{"compound": "hexagonal ordered W₀.₅Mo₀.₅Te₂", "space_group": "P6̄m2", "method": "rev-vdW-DF2", "remark": "without LO-TO splitting", "maximum zone-center phonon frequency (no LO-TO splitting) [1/cm]": 283}
{"compound": "hexagonal NbAs", "space_group": "P6̄m2", "method": "PET-MAD-S 1.6 (machine-learned potential)", "remark": "without LO-TO splitting", "maximum zone-center phonon frequency (no LO-TO splitting) [1/cm]": 275, "experiment": "NbAs (I41md): highest zone-centre phonon 268 cm⁻¹ (at room temperature, by Raman spectroscopy, on a single crystal)"}
{"compound": "orthorhombic MgNaF₃", "space_group": "Pnma", "system": "under biaxial strain of +1.5% in the (001) plane", "method": "DFT (r2SCAN)", "remark": "without LO-TO splitting", "maximum zone-center phonon frequency (no LO-TO splitting) [1/cm]": 489}
{"compound": "GaSb-I", "method": "PET-OMat-S (machine-learned potential)", "remark": "without LO-TO splitting", "maximum zone-center phonon frequency (no LO-TO splitting) [1/cm]": 212, "experiment": "highest zone-centre phonon 226 cm⁻¹ (by Raman scattering, on a bulk sample)"}
{"compound": "LiBaBi", "space_group": "P-62m", "system": "+1% uniaxial strain along [0001]", "method": "DFT (PBE)", "remark": "without LO-TO splitting", "maximum zone-center phonon frequency (no LO-TO splitting) [1/cm]": 237}
{"compound": "trigonal AlAgTe₂", "space_group": "P3m1", "method": "SevenNet-0 (machine-learned potential)", "remark": "without LO-TO splitting", "maximum zone-center phonon frequency (no LO-TO splitting) [1/cm]": 304}
{"compound": "α-GeTe", "method": "DFT (PBEsol)", "remark": "without LO-TO splitting", "maximum zone-center phonon frequency (no LO-TO splitting) [1/cm]": 122, "experiment": "highest zone-centre phonon 123 cm⁻¹ (Raman)"}
{"compound": "In2GaP3", "space_group": "I-4m2", "system": "-3% biaxial strain in the (001) plane", "method": "SevenNet-0 (machine-learned potential)", "remark": "without LO-TO splitting", "maximum zone-center phonon frequency (no LO-TO splitting) [1/cm]": 338}
{"compound": "rhombohedral GaBN₂", "space_group": "R3m", "system": "external pressure of 5 GPa", "method": "DFT (r2SCAN)", "remark": "without LO-TO splitting", "maximum zone-center phonon frequency (no LO-TO splitting) [1/cm]": 1091}
{"compound": "WMo2N3", "space_group": "P63/mmc", "method": "PET-OMat-S (machine-learned potential)", "remark": "without LO-TO splitting", "maximum zone-center phonon frequency (no LO-TO splitting) [1/cm]": 568}
{"compound": "tetragonal GaInK₂Se₄", "space_group": "I4̄2m", "method": "MACE-MPA-0 (machine-learned potential)", "remark": "without LO-TO splitting", "maximum zone-center phonon frequency (no LO-TO splitting) [1/cm]": 235}
{"compound": "orthorhombic ordered Sc₀.₇₅In₀.₂₅N", "space_group": "Cmmm", "method": "r2SCAN+SOC", "remark": "without LO-TO splitting", "maximum zone-center phonon frequency (no LO-TO splitting) [1/cm]": 632}
{"compound": "rhombohedral ordered Sn₀.₅Ge₀.₂₅Si₀.₂₅", "space_group": "R3m", "method": "PET-MAD-S 1.6 (machine-learned potential)", "remark": "without LO-TO splitting", "maximum zone-center phonon frequency (no LO-TO splitting) [1/cm]": 335}
{"compound": "hexagonal Zn₃Cs₂N₂O", "space_group": "P6/mmm", "method": "MACE-MPA-0+D3(BJ) (machine-learned potential)", "remark": "without LO-TO splitting", "maximum zone-center phonon frequency (no LO-TO splitting) [1/cm]": 785}
{"compound": "hexagonal PbFCl", "space_group": "P6₃/mmc", "system": "uniaxial strain ε = +0.5% along [0001]", "method": "DFT (PBE)", "remark": "without LO-TO splitting", "maximum zone-center phonon frequency (no LO-TO splitting) [1/cm]": 237}
{"compound": "wurtzite CdO", "method": "DFT (PBEsol)", "remark": "without LO-TO splitting", "maximum zone-center phonon frequency (no LO-TO splitting) [1/cm]": 432, "experiment": "CdO (rocksalt, Fm-3m): highest zone-centre phonon 262 cm⁻¹ (infrared measurements)"}